Within SevenNet-0 (machine-learned potential), Nb2CuCS2 [No. 156] (at 10 GPa) (remark: without LO-TO splitting) is found to have a highest optical phonon frequency at Γ of 460 1/cm.
Within PBEsol, Ca6ZrSe8 [No. 225] (-2.25% biaxial strain in the (001) plane) (remark: without LO-TO splitting) is found to have a highest optical phonon frequency at Γ of 274 1/cm.
Zn2SiGeSe6 [No. 146] was studied in HSE06+D3(BJ) (remark: without LO-TO splitting), where its highest optical phonon frequency at Γ equals 383 1/cm.
InSbS3 [No. 36] (on the lattice of InAsS3) was studied in MACE-MPA-0+D3(BJ) (machine-learned potential) (remark: without LO-TO splitting), where its highest optical phonon frequency at Γ equals 327 1/cm.
Ca2HfZrSb4 [P2/m] was studied in PET-OMat-S (machine-learned potential) (remark: without LO-TO splitting), where its highest optical phonon frequency at Γ equals 190 1/cm.
Within r2SCAN, RbCrSe2 [No. 160] (remark: without LO-TO splitting) is found to have a highest optical phonon frequency at Γ of 268 1/cm.
Within r2SCAN, Ru4Al3In9 [No. 1] (+1.2% biaxial strain in the (001) plane) (remark: without LO-TO splitting) is found to have a highest optical phonon frequency at Γ of 339 1/cm.
Within r2SCAN, RbK2TlBr4 [P2/m] (on the lattice of RbK2TlCl4) (remark: without LO-TO splitting) is found to have a highest optical phonon frequency at Γ of 166 1/cm.
Within r2SCAN, Cd2MgZn3S6 [No. 1] (remark: without LO-TO splitting) is found to have a highest optical phonon frequency at Γ of 366 1/cm.
Tl2CaF4 [I4/mmm] was studied in r2SCAN (remark: without LO-TO splitting), where its highest optical phonon frequency at Γ equals 438 1/cm.
Within r²SCAN+D3(BJ), Cd6TeS5 [No. 8] (remark: without LO-TO splitting) is found to have a highest optical phonon frequency at Γ of 318 1/cm.
Within PBEsol, YAu2Si2 [I4/mmm] (+4.5% shear strain between [110] and [001]) (remark: without LO-TO splitting) is found to have a highest optical phonon frequency at Γ of 488 1/cm.
Within EAM (force field), Ta3W2Mo [No. 123] (remark: without LO-TO splitting) is found to have a highest optical phonon frequency at Γ of 203 1/cm.
Within PBEsol, CaAl2S4 [I422] (remark: without LO-TO splitting) is found to have a highest optical phonon frequency at Γ of 507 1/cm.
Within HSE06, YPt3P [P4mm] (-2% biaxial strain in the (001) plane) (remark: without LO-TO splitting) is found to have a highest optical phonon frequency at Γ of 458 1/cm.
Within PBEsol, Zr6Al2GaC3 [No. 12] (-3% biaxial strain in the (001) plane) (remark: without LO-TO splitting) is found to have a highest optical phonon frequency at Γ of 631 1/cm.
Within PBEsol, Ag3CuCl4 [No. 121] (+2.4% biaxial strain in the (100) plane) (remark: without LO-TO splitting) is found to have a highest optical phonon frequency at Γ of 240 1/cm.
Within PET-OMAD-S+D3(BJ) (machine-learned potential), Ga2Al2As3Sb [No. 5] (-2% biaxial strain in the (001) plane) (remark: without LO-TO splitting) is found to have a highest optical phonon frequency at Γ of 373 1/cm.
Within PBEsol, SiO2 (silica) [No. 5] (+1.5% uniaxial strain along [100]) (remark: without LO-TO splitting) is found to have a highest optical phonon frequency at Γ of 1168 1/cm. In experiments on unstrained SiO2 (P42/mnm), the highest zone-centre phonon is 966.2 cm⁻¹ (Raman).
CdZn4Se5 [No. 160] (-2.25% biaxial strain in the (0001) plane, other dimensions held) was studied in PBEsol (remark: without LO-TO splitting), where its highest optical phonon frequency at Γ equals 252 1/cm.
SrMoF6 [No. 149] (+0.8% biaxial strain in the (11-20) plane) was studied in PET-OMat-S (machine-learned potential) (remark: without LO-TO splitting), where its highest optical phonon frequency at Γ equals 582 1/cm.
Within PET-MAD-S 1.6 (machine-learned potential), La2PtAl3 [No. 166] (remark: without LO-TO splitting) is found to have a highest optical phonon frequency at Γ of 290 1/cm.
Within PET-OMat-S+D3(BJ) (machine-learned potential), CuAu-ordered copper indium sulfide (remark: without LO-TO splitting) is found to have a highest optical phonon frequency at Γ of 306 1/cm. In the lab, CuInS2 (I-42d) shows a highest zone-centre phonon of 328 cm⁻¹ (infrared spectroscopy).
CaAl2O4 (monocalcium aluminate) [No. 63] was studied in MACE-MPA-0 (machine-learned potential) (remark: without LO-TO splitting), where its highest optical phonon frequency at Γ equals 746 1/cm.
PdAuNiSn2 [No. 156] was studied in r2SCAN (remark: without LO-TO splitting), where its highest optical phonon frequency at Γ equals 206 1/cm.
Within PET-OMat-S (machine-learned potential), Be3Zn3S4Te2 [No. 156] (remark: without LO-TO splitting) is found to have a highest optical phonon frequency at Γ of 597 1/cm.
Within LDA, rhombohedral bismuth selenide [No. 166] (-1.2% uniaxial strain along [11-20]) (remark: without LO-TO splitting) is found to have a highest optical phonon frequency at Γ of 182 1/cm. Measurements on Bi2Se3 (R-3m) find a highest zone-centre phonon of 178 cm⁻¹ (at 4 K, by Raman scattering, on a single crystal).
Within HSE06, AgMgSn [No. 107] (remark: doubtful: it relaxed to a cell whose proportions differ from the given one's by over 8%; without LO-TO splitting) is found to have a highest optical phonon frequency at Γ of 182 1/cm.
Au2AsPS8 [No. 5] was studied in PBEsol (remark: without LO-TO splitting), where its highest optical phonon frequency at Γ equals 542 1/cm.
Cs2Cu2Cl2IBr [No. 38] (+3% uniaxial strain along [001]) was studied in HSE06 (remark: without LO-TO splitting), where its highest optical phonon frequency at Γ equals 228 1/cm.
In2GaPAs2 [I-4m2] was studied in PBEsol (remark: without LO-TO splitting), where its highest optical phonon frequency at Γ equals 312 1/cm.
TiPd3Si8 [No. 221] (on the lattice of NiPd3Si8) was studied in r2SCAN (remark: without LO-TO splitting), where its highest optical phonon frequency at Γ equals 435 1/cm.